Simulation summary

When TiO₂ [P6₃/mmc] is calculated with GW (G₀W₀@PBE), the calculated minimum direct band gap is 5.728 eV. In the lab, TiO2 (anatase, I41/amd) shows a smallest direct gap of 3.98 eV (experiment quoted from earlier work).

We ran HSE06+D3(BJ) on In₂Se₃S₂ [Cm] and found that its calculated minimum direct band gap is 1.843 eV.

We ran hybrid DFT (HSE06) on BaLuAgS₃ [Cmcm] (ε_biax = -0.5% in the (001) plane) and found that its calculated minimum direct band gap is 2.793 eV.

When Sr2Ge3Se8 [C2/m] is calculated with HSEsol, the calculated minimum direct band gap is 0.528 eV.

We ran hybrid DFT (HSE06) on NaBaLaBr₆ [P3] (+1% biaxial (0001) strain at constant perpendicular cell length) and found that its calculated minimum direct band gap is 5.189 eV, its E_strain is 1.112 meV per atom and its ⟨σ∥⟩ (tension positive) is 0.596 GPa.

When CsHgTlCl₆ [P312] (+3% uniaxial deformation along [112̄0], cell otherwise fixed) is calculated with HSEsol, the calculated minimum direct band gap is 3.202 eV.

We ran r2SCAN0 on Mg₃Sn₂S₂Te₃ [R3m] and found that its calculated minimum direct band gap is 1.782 eV.

When BaSr2MgP2O [I4mm] is calculated with TASK, the calculated minimum direct band gap is 2.639 eV.